First-principles data

| compound | symmetry | case | functional | remark | result | observed |
|---|---|---|---|---|---|---|
| (100)-oriented Ca2GeP2 surface | Cmc21, no. 36 | slab thickness = 7.6 Å | WC | - | valence band maximum below the vacuum level 2.90 eV | - |
| Tl2Cu2SnSe4 | Fmm2, no. 42 | - | GGA-PBEsol | - | bulk elastic modulus 37 GPa | - |
| Ag2ZnSiO4 | I-4, no. 82 | - | MS0 | - | electron effective mass m* 0.31 m_0 | - |
| Pt3Ag7 | Pmm2 | (110) surface, 4.6 Å film | vdW-DF-cx | doubtful | density of states N(E) averaged over approximately EF ± 0.2 eV 0.722 states/eV per atom | - |
| CoRhNi4Si6 | I4/mmm, no. 139 | - | WC | - | density of states N(E) averaged over approximately EF ± 0.4 eV 0.500 states/eV per atom | - |
| LaCuRuGe2 | F222, no. 22 | - | GGA-PBEsol | - | bulk elastic modulus 114 GPa | - |
| Li2Cu2TiS4 | I-42m, no. 121 | - | r²SCAN | - | ΔEf -1.18 eV per atom | - |
| Ca3WO6 | R-3, no. 148 | Br_O center (site 2 of 2), sublattice concentration 1/24 | r²SCAN | - | calculated largest gap near EF 3.409 eV; calculated energy gap between occupied and unoccupied states 0.227 eV | undoped Ca3WO6 (P21/c): band gap 3.6 eV (powder, diffuse reflectance) |
| LaAlSi2 | P-3m1, no. 164 | - | HISS+SOC | - | calculated VBM–CBM gap 0.00 eV | - |
| pyrite-type PbO2 | Pa-3 | Zn substituting for Pb, 1 in 8 | B3LYP | doubtful: the moment doesn't fit the electron count, so bands are partly filled on this k-mesh | calculated energy gap between occupied and unoccupied states 0.000 eV; cell spin magnetic moment 2.25 μ_B; largest local magnetic moment (spin contribution) 0.361 μ_B | - |
| (100)-oriented CaMnRuSi2 surface | I-4m2, no. 119 | slab thickness = 7.9 Å | BEEF-vdW | doubtful: it includes the strain energy of another functional's geometry | surface energy 1.74 J/m^2 | - |
| (010)-oriented ordered MgS0.2Se0.8 surface | Immm, no. 71 | slab thickness = 8.1 Å | r²SCAN | - | valence band maximum below the vacuum level 5.46 eV | - |
| Pd3AuSn | C2/c, no. 15 | - | r²SCAN | - | mean atomic volume 16.4 A^3/atom | - |
| ordered GaP0.2As0.8 | Imm2, no. 44 | - | r²SCAN | - | mean atomic volume 22.2 A^3/atom | - |
| Ni4AgIn | F-43m, no. 216 | Fe_Ni center, sublattice concentration 1/16 | GGA-PBEsol | doubtful | substitution energy E_sub 0.32 eV | - |
| LaCoIn5 | P4/mmm, no. 123 | Sr_La center, sublattice concentration 1/4 | AM05 | - | density of states N(E) averaged over approximately EF ± 0.4 eV 0.475 states/eV per atom | - |
| Rb3NbSe3Te | R3m | neutral Nb interstitial, 32-atom cell | DD-RSH-CAM | doubtful | calculated largest gap near EF 1.920 eV | - |
| Mg15Si | P-6m2, no. 187 | V_Mg^0 center (site 5 of 5), supercell size: 48 atoms, chemical potential limit: Si-rich | DFT-LDA | doubtful: it includes the strain energy of another functional's geometry | energy of formation 0.71 eV | - |
| CeNiGa | P-62m, no. 189 | V_Ga^0 center, 27 atoms per supercell | HSE | doubtful | density of states N(E) averaged over approximately EF ± 0.4 eV 0.712 states/eV per atom | - |
| (10-10)-oriented TaIrCo surface | P63/mmc, no. 194 | slab thickness = 11.0 Å | vdW-DF-cx | - | density of states N(E) averaged over approximately EF ± 0.2 eV 0.740 states/eV per atom | - |
| (001)-oriented FeAl5 surface | Pmma, no. 51 | slab thickness = 13.9 Å | HSE | doubtful: it includes the strain energy of another functional's geometry | surface energy 1.37 J/m^2 | - |
| Al5As2Sb3 | Cm | (010) surface, 6.3 Å film | r²SCAN | - | valence band maximum below the vacuum level 5.32 eV | - |
| (101)-oriented Rh4NiIn5 surface | P4/mmm, no. 123 | slab thickness = 9.2 Å | DFT-LDA | doubtful: it includes the strain energy of another functional's geometry | surface energy 2.02 J/m^2 | - |
| HgP2 | Pna21 | - | r2SCAN+D3(BJ)+SOC | - | calculated minimum direct energy gap 1.619 eV | - |